NaYTe2 in No. 166; r2SCAN; hole mass in the heaviest direction: 2.785 mₑ; holes' distance to the next band at their edge: 0.00 eV; complexity factor of the electrons: 4.6
Ba2PtCuP2 in No. 187; r2SCAN+rVV10; net magnetic moment: 0.00 μB/atom
CsCu2Cl3 in No. 63; HSE06; calculated least direct gap: 3.69 eV; vs experimental value: CsCu2Cl3 (Cmcm): optical gap = 4.33 eV (film, 90 K, optical absorption)
PaIrPt2 in No. 123; r2SCAN; volume: 17.4 Å³/atom
RaAu2 in No. 141; PBEsol with the coupling to phonons; Sommerfeld coefficient γ: 3.40 mJ/(mol K²)
Li2TlGe in Fm-3m; r2SCAN, from the optical spectrum; plasma energy of the free electrons: 7.79 eV
Ba2HgCdTe4 in P21/m, temperature: 300, bands: hse06, carriers: electrons, doping: 19; perturbation theory (r2SCAN); electronic permittivity, as AMSET was given it: 7.6
AgBiSCl2 in No. 63; r2SCAN; electronic permittivity by r2SCAN: 6.53
Sr2NbO4 in I4/mmm; r2SCAN+rVV10; largest atomic moment: 0.30 μB; lead of parallel spins over the best other order: -9 meV per magnetic atom
KNa2B3O6 in No. 15; r2SCAN; static dielectric constant: 7.8
ThS2 in No. 225; r2SCAN; formation energy: -2.31 eV/atom; vs experimental value: ThS2 (Pnma): formation enthalpy = -626.3 kJ/mol, or -2.164 eV/atom (298 K)
CaSn in Cmcm; r2SCAN, from the optical spectrum; plasma energy of the free electrons: 2.91 eV
Ca2NBr in R-3m; r2SCAN; formation energy: -1.64 eV/atom
Cs2HfCl6 in Fm-3m; r2SCAN; electronic permittivity: 2.88
KCd4P3 in No. 166; r2SCAN; density: 4.92 g/cm³; energy above competing phases: -32 meV/atom; cohesive energy: 2.22 eV/atom
LiZnGa in No. 63; r2SCAN; net magnetic moment: 0.00 μB/atom
LiZnP in F-43m; r2SCAN; hole mass in the heaviest direction: 0.366 mₑ; holes' distance to the next band at their edge: 0.00 eV
NaCu2NbS4 in No. 111; r2SCAN; net magnetic moment: 0.00 μB/atom
Ba2PI in No. 164; r2SCAN+rVV10; volume: 39.6 Å³/atom
GaThN in No. 63; r2SCAN+rVV10; density: 8.50 g/cm³; cohesive energy: 6.03 eV/atom; states at Fermi level: 0.243 per eV per atom
NiPS in No. 198; r2SCAN; density: 4.76 g/cm³; energy above competing phases: 32 meV/atom; cohesive energy: 4.09 eV/atom; states at Fermi level: 0.53 per eV per atom
LiAl2Se3I in Cm; HSE06; calculated least direct gap: 2.90 eV
NaGeP in No. 186; r2SCAN; net magnetic moment: 0.00 μB/atom
ScHfAsS2 in Fddd; HSE06; density: 5.50 g/cm³; energy above competing phases: 116 meV/atom